Computed values

| Compound | Space group | System | measured | Functional | Remark | Result |
|---|---|---|---|---|---|---|
| CdHgBr4 | P-4m2 | +2% biaxial strain in the (001) plane, other dimensions held | - | PBE+D3(BJ) | - | ε$_∞$ (isotropic average) 4.181; long-wavelength index of refraction (isotropic average) 2.045 |
| hexagonal ILi | P6$_3$mc, #186 | -0.75% biaxial strain in the (0001) plane | unstrained ILi (Fm-3m): electronic permittivity 3.8, refractive index 1.955 (at 589.3 nm) | PBE+D3 | - | ε$_∞$ (isotropic average) 3.261; long-wavelength index of refraction (isotropic average) 1.806; birefringence Δn (n$_e$ − n$_o$) 0.008 |
| monoclinic GeMgO$_6$Sc$_2$ | P2$_1$/c, #14 | at 15 GPa | - | r2SCAN+D3(BJ) | - | ε$_∞$ (isotropic average) 4.211; long-wavelength index of refraction (isotropic average) 2.052 |
| monoclinic AsSSe$_2$Tl$_3$ | Cm, #8 | +1.6% uniaxial strain along [001] | - | r2SCAN | doubtful | ε$_∞$ (isotropic average) 9.011; long-wavelength index of refraction (isotropic average) 3.002 |
| cubic ordered Hf$_{0.25}$Zr$_{0.75}$S$_2$ | P$\bar{4}$3m, #215 | - | - | PBEsol | doubtful | ε$_∞$ (isotropic average) 14.05; long-wavelength index of refraction (isotropic average) 3.748 |
| InAlN2 | R3m | - | - | PBEsol | doubtful | ε$_∞$ (isotropic average) 6.651 |
| Rb4GaNbF12 | P-3m1 | - | - | PBEsol | - | ε$_∞$ (isotropic average) 2.157 |
| monoclinic Mg$_5$O$_7$Zn$_2$ | C2/m, #12 | +1.5% uniaxial strain along [010] | - | r2SCAN+D4 | - | ε$_∞$ (isotropic average) 3.438; long-wavelength index of refraction (isotropic average) 1.854 |
| trigonal ordered CdS$_{0.75}$Se$_{0.25}$ | P3m1, #156 | at 2 GPa | - | PBE | doubtful | ε$_∞$ (isotropic average) 6.417 |
| wurtzite BN | - | +1.5% biaxial strain in the (10-10) plane | unstrained BN (phase not stated): electronic permittivity 4.5 (optical dielectric constant); unstrained BN (zincblende, F-43m): refractive index 2.1 | PW91 | - | ε$_∞$ (isotropic average) 4.622; long-wavelength index of refraction (isotropic average) 2.150 |
| ZrHfS4 | P-4m2 | - | - | PBE | doubtful | ε$_∞$ (isotropic average) 12.84 |
| O3-type CoNaO$_2$ | - | - | - | PBEsol | doubtful | ε$_∞$ (isotropic average) 8.169; long-wavelength index of refraction (isotropic average) 2.858 |
| trigonal Al$_5$InSb$_6$ | P31m, #157 | - | - | LDA | doubtful | ε$_∞$ (isotropic average) 12.21; long-wavelength index of refraction (isotropic average) 3.494 |
| MoAsBr | R3m | - | - | PBE+D3(BJ) | doubtful | ε$_∞$ (isotropic average) 21.84; long-wavelength index of refraction (isotropic average) 4.674 |
| rock-salt MgS | Fm$\bar{3}$m, #225 | +3.6% shear strain between [001] and [110] | unstrained MgS (Fm-3m): refractive index 2.271 (at 589 nm, 298 K); unstrained MgS (rock-salt, Fm-3m): electronic permittivity 5.11 | PBE | - | ε$_∞$ (isotropic average) 5.421; long-wavelength index of refraction (isotropic average) 2.328 |
| tetragonal Al$_2$GaInSb$_4$ | P$\bar{4}$m2, #115 | - | - | r2SCAN | doubtful | ε$_∞$ (isotropic average) 12.43; long-wavelength index of refraction (isotropic average) 3.525 |
| trigonal MgN$_2$Si | P3m1, #156 | +1% biaxial strain in the (0001) plane | - | RPBE | doubtful | ε$_∞$ (isotropic average) 4.850; long-wavelength index of refraction (isotropic average) 2.202 |
| willemite-II Si3N4 | I-43d | - | Si3N4 (amorphous): electronic permittivity 3.8 | r2SCAN | - | ε$_∞$ (isotropic average) 4.379 |
| cubic BaFH | F$\bar{4}$3m, #216 | - | - | PW91 | - | ε$_∞$ (isotropic average) 2.894; long-wavelength index of refraction (isotropic average) 1.701; birefringence Δn (n$_e$ − n$_o$) 0.000 |
| CaZn3O4 | P3m1 | - | - | PBEsol | doubtful | ε$_∞$ (isotropic average) 4.616; long-wavelength index of refraction (isotropic average) 2.148 |
| trigonal S$_5$SeSn$_3$ | P3m1, #156 | - | - | PBE+D3(BJ) | doubtful | ε$_∞$ (isotropic average) 8.774; long-wavelength index of refraction (isotropic average) 2.962 |
| wurtzite CdS | P6$_3$mc, #186 | -2.4% biaxial strain in the (0001) plane | unstrained CdS (greenockite, P63mc): refractive index 2.5; unstrained CdS (hexagonal, P63mc): electronic permittivity 5.3 (298 K) | PBEsol | doubtful | ε$_∞$ (isotropic average) 6.539; long-wavelength index of refraction (isotropic average) 2.557 |
| Se | P3121 | +1.5% biaxial strain in the (0001) plane | unstrained Se (P3121): electronic permittivity 6.6 (in the basal plane, crystalline, infrared) | PBE+D3(BJ) | doubtful | ε$_∞$ (isotropic average) 19.05 |
| tetragonal CuGaS$_4$Zn$_2$ | I$\bar{4}$2m, #121 | -0.75% uniaxial strain along [001] | - | PBEsol | doubtful | ε$_∞$ (isotropic average) 7.173; long-wavelength index of refraction (isotropic average) 2.678 |
| tetragonal ordered ZnTe$_{0.5}$Se$_{0.5}$ | P$\bar{4}$m2, #115 | +1% biaxial strain in the (100) plane | - | PBE | doubtful | ε$_∞$ (isotropic average) 8.459 |
| tetragonal Ba$_2$O$_6$ScTa | P4/mmm, #123 | - | - | LDA | doubtful | ε$_∞$ (isotropic average) 5.197 |
| YGaAlN3 | P3m1 | on the lattice of InGaAlN3 | - | r2SCAN | - | ε$_∞$ (isotropic average) 5.874 |
| trigonal Pt$_2$S$_6$Sn | P$\bar{3}$1m, #162 | -1% biaxial strain in the (0001) plane | - | PBE+D3(BJ) | doubtful | ε$_∞$ (isotropic average) 10.68; long-wavelength index of refraction (isotropic average) 3.269 |
| InAl3N4 | P3m1 | -1.5% biaxial strain in the (0001) plane | - | PBEsol | doubtful | ε$_∞$ (isotropic average) 5.369 |
| hexagonal AgK$_5$S$_3$ | P$\bar{6}$2m, #189 | +3% biaxial strain in the (0001) plane | - | PBEsol | doubtful | ε$_∞$ (isotropic average) 4.021; long-wavelength index of refraction (isotropic average) 2.005 |
| stishovite (O$_2$Si) | P4$_2$/mnm, #136 | - | O2Si (amorphous): electronic permittivity 2.13 | PBEsol | - | ε$_∞$ (isotropic average) 3.511 |
| KBr | Pm-3m | at 8 GPa | KBr (Fm-3m) at ambient pressure: refractive index 1.56 (at 587.6 nm, 295 K); KBr (NaCl type, Fm-3m) at ambient pressure: electronic permittivity 2.33 | PBEsol | - | ε$_∞$ (isotropic average) 3.382; long-wavelength index of refraction (isotropic average) 1.839; birefringence Δn (n$_e$ − n$_o$) 0.000 |